Simulation summary

KLaTe₂ [R3̄m] / DFT (LDA) / atomic volume 36.2 A^3/atom [experiment: volume 38.36 Å³/atom (diffraction)]
Cd₂AsI [R3̄m], (101̄0) biaxial strain, ε = +2% / PET-OMat-S (machine-learned potential) / atomic volume 28.6 A^3/atom
Ni3AgCu2Ge2 [Pmm2] / PET-OMat-S (machine-learned potential) / atomic volume 12.9 A^3/atom
ThSb₂ [P4/nmm], lattice parameters set to ThBi₂ values / DFT (PBEsol) / density of electronic states g(E) within roughly 0.2 eV on either side of the Fermi level 0.438 states/eV per atom
BaMn₃Fe₄O₁₂ [C2/m] / PBE+U / total magnetic moment per atom 0.17 μ_B/atom
CrNiTe₂ [P3̄m1], -1.5% strain applied along the [112̄0] axis / DFT (PBEsol) / total magnetic moment per atom 0.65 μ_B/atom
Hf₂ZrGe₃N₈ [P1] / HSE06@PBE / theoretical band gap 3.41 eV
AgBGe [P63/mmc] / SCAN (remark: doubtful: it includes the strain energy of another functional's geometry) / enthalpy of formation 0.58 eV per atom
rock-salt GeS [Fm3̄m], pressure: 2.5 GPa / optB88-vdW / atomic volume 20.1 A^3/atom [experiment: GeS (Pnma) at ambient pressure: volume 20.48 Å³/atom (diffraction)]
HfV2C2Si [P3m1] / DFT (PBE) / density of electronic states g(E) within roughly 0.2 eV on either side of the Fermi level 0.611 states/eV per atom
W₂MoS₄Se₂ [P3m1], +2% strain applied along the [0001] axis / GFN1-xTB (tight binding) / orientationally averaged effective hole mass (harmonic average) 0.905 m0 / energy difference ΔE with respect to the unstrained lattice 1.449 meV/atom / uniaxial normal stress (compression negative) 1.231 GPa
Mo₂S₃Te [P3m1], (0001) biaxial strain, ε = -1.5% / r2SCAN+D3(BJ) / atomic volume 19.0 A^3/atom
CuCo₂BiO₄ [C2/m] / DFT (PBEsol) / atomic volume 11.2 A^3/atom
zinc-blende SnC / HSE06@PBE / theoretical direct band gap 1.466 eV
CsCl-type SiRu / WC (remark: doubtful) / density of electronic states g(E) within roughly 0.2 eV on either side of the Fermi level 0.113 states/eV per atom
LiNbO3-type ZnTiO3 [R3c] / DFT (PBE) (remark: doubtful: it includes the strain energy of another functional's geometry) / enthalpy of formation -2.33 eV per atom [experiment: ZnTiO3 (R-3): formation enthalpy -309.1 kcal/mol (298 K)]
Ti2SiGe [Immm] / DFT (PBE) / density of electronic states g(E) within roughly 0.2 eV on either side of the Fermi level 0.647 states/eV per atom / average Fermi velocity 3.295 10⁵ m/s
Al₃PAsSb [Cm] / PBE+D4 / shear sound speed (polycrystalline) 3.299 km/s / Θ_D (elastic) 379.7 K
ScInAlN₃ [Cc] / r2SCAN+rVV10 / theoretical band gap 2.70 eV
face-centered cubic Ru / RPBE / atomic volume 14.0 A^3/atom [experiment: Ru (P63/mmc): volume 13.55 Å³/atom (diffraction)]
PbZnTe₂, nanosheet, in-plane ε_xx = ε_yy = +0.5% / PET-MAD-S 1.6 (machine-learned potential) (remark: without LO-TO splitting) / highest optical phonon frequency at Γ 207 cm⁻¹
YTaO₄ [P2₁] / DFT (r2SCAN) / theoretical band gap 3.58 eV [experiment: YTaO4 (P2/c): optical gap 5.1 eV (at an unstated temperature, from absorption and luminescence, on a powder)]
zinc-blende GaP, (110) biaxial strain, ε = +2% / revPBE / CBM effective mass 0.20 m0 [experiment: unstrained GaP (zincblende, F-43m): electron mass 0.35 m_e (X minimum)]
K₄CrPtF₁₂ [R3̄m] / DFT (PBE) / total magnetic moment per atom 0.11 μ_B/atom